SevenNet-l3i5 (machine-learned potential) gives tetragonal CrAu4 [I4/m] (remark: not the ground state) an average volume per atom of 17.5 Å3/atom.
DFT-PBEsol gives zinc-blende BeS [F-43m] (+0.75% biaxial strain in the (110) plane) an average volume per atom of 14.3 Å3/atom.
PET-MAD-S 1.6 (machine-learned potential) gives tetragonal AlCu3S4 [I-42m] an average volume per atom of 17.9 Å3/atom.
PET-MAD-S 1.6 (machine-learned potential) gives Sr3MgN [Pm-3m] an average volume per atom of 30.4 Å3/atom.
DFT-r2SCAN gives orthorhombic Sc3SeTe2 [Immm] an average volume per atom of 23.9 Å3/atom.
DFT-r2SCAN predicts that hexagonal Hf2S [P63/mmc] (+1.2% [11-20] uniaxial strain) has an average volume per atom of 19.5 Å3/atom.
GAM gives orthorhombic Al7Ag [Pmmm] an average volume per atom of 15.8 Å3/atom.
SG4 predicts that BiSbO4 [I41/a] has an average volume per atom of 13.5 Å3/atom. In the lab, BiSbO4 (C2/c) shows a volume of 12.86 Å³/atom (293 K, diffraction).
DFT-HSE06 gives tetragonal zircon VBiO4 [I41/amd] an average volume per atom of 14.3 Å3/atom. In the lab, it shows a volume of 14.63 Å³/atom (diffraction).
AM05 predicts that TiRuAuPt [Pmmm] has an average volume per atom of 14.7 Å3/atom.
PET-OMat-S (machine-learned potential) predicts that tetragonal Pd3Sc2Mg [P4/mmm] (+3.6% [110] uniaxial strain) has an average volume per atom of 17.8 Å3/atom.
DFT-r2SCAN predicts that Sc2Te3 [C2/c] (at 4 GPa) has an average volume per atom of 27.9 Å3/atom. Experimentally, Sc2Te3 (Fddd) at ambient pressure has a volume of 29.41 Å³/atom (298 K, diffraction).